We ran r2SCAN on LiNbO3-type TiMnO3 (ε_biax = -2.4% in the (0001) plane, all other strains zero) and found that its largest local spin magnetic moment μ_spin is 4.367 Bohr magnetons and its average in-plane normal stress (+ tensile, − compressive) is -12.39 GPa. Experimentally, unstrained TiMnO3 (R3c) has an ordered moment of 3.9 μB (for Mn, 2 K, neutron diffraction).

We ran PET-MAD-S 1.6 (machine-learned potential) on HgAl8 in I4/mmm and found that its single-crystal elastic constant C44 is 26.06 GPa, its Hill-averaged Poisson ratio is 0.362, its longitudinal wave velocity of the polycrystalline aggregate is 4.965 km/s, its vt (polycrystal) is 2.311 km/s and its θD^el is 303.2 K.

When Pb6S2SeTe3 in C2/m ((001) biaxial strain, ε = +0.75%) is calculated with r2SCAN, the optical transition energy (median) is 2.607 eV, the energy difference ΔE with respect to the unstrained lattice is 0.741 meV/atom and the average in-plane normal stress (+ tensile, − compressive) is 0.516 GPa.

We ran HSE06+D3(BJ) on NbSiSe in P4/nmm and found that its N(E) within ~0.2 eV of EF is 0.290 states/eV per atom.

When Fe6AlGe in P-6m2 (without spin polarization) is calculated with HSE06 (remark: doubtful: it includes the strain energy of another functional's geometry), the energy relative to the ferromagnetically initialized state is 1864 meV per Fe atom.

When HgZn5S4Te2 in R3 is calculated with r2SCAN, the cell volume per atom is 23.3 Å3/atom.

When MnFe2Si in P4/mmm (spins up-up-down) is calculated with TASK, the net magnetization is 0.32 μB/atom. Experimentally, MnFe2Si (Fm-3m) has a saturation moment per atom of 0.575 μB (saturation magnetization).

We ran PBEsol on Sc3TiSn2N2 in P3m1 ((0001) biaxial strain, ε = +0.8%) and found that its N(E) within ~0.2 eV of EF is 0.395 states/eV per atom, its energy difference ΔE with respect to the unstrained lattice is 1.808 meV/atom and its average in-plane normal stress (+ tensile, − compressive) is 2.235 GPa.

When Al3B5N5As3 in P3m1 (fixed Al3B5N5P3 cell) is calculated with r2SCAN+rVV10, the mean NN distance is 1.880 Å.

We ran GFN1-xTB (tight binding) on Si in C2/m and found that its cell volume per atom is 22.9 Å3/atom. Measurements on Si (Fd-3m) find a volume of 20.02 Å³/atom (298 K, diffraction).

When Rb2NaMnH6 in P-3m1 is calculated with BEEF-vdW, the arithmetic mean of the Voigt and Reuss shear moduli is 7.20 GPa, the VRH Young's modulus is 18.16 GPa, the single-crystal elastic constant C11 is 26.31 GPa, the single-crystal elastic constant C12 is 9.42 GPa, the single-crystal elastic constant C13 is -0.60 GPa and the single-crystal elastic constant C33 is 46.27 GPa.

When Li2TlAsS4 in I-42m (ε_biax = +1.5% in the (100) plane, all other strains zero) is calculated with PBEsol, the optical transition energy (median) is 4.966 eV, the energy difference ΔE with respect to the unstrained lattice is 1.680 meV/atom and the average in-plane normal stress (+ tensile, − compressive) is 0.935 GPa.

We ran MACE-MPA-0 (machine-learned potential) on HgO in P63mc (remark: doubtful: it relaxed to a cell whose proportions differ from the given one's by over 8%) and found that its cell volume per atom is 18.7 Å3/atom. When HgO (Imm2) is measured, the volume is 16.13 Å³/atom (diffraction).

We ran PBEsol on Al4NBi3 in Amm2 (under 4 GPa) and found that its cell volume per atom is 20.4 Å3/atom.

When Nb11W in Cmmm is calculated with HSE06, the cell volume per atom is 17.6 Å3/atom.

When Sr2SiPtO6 in I4/m is calculated with WC, the me* is 1.02 mₑ.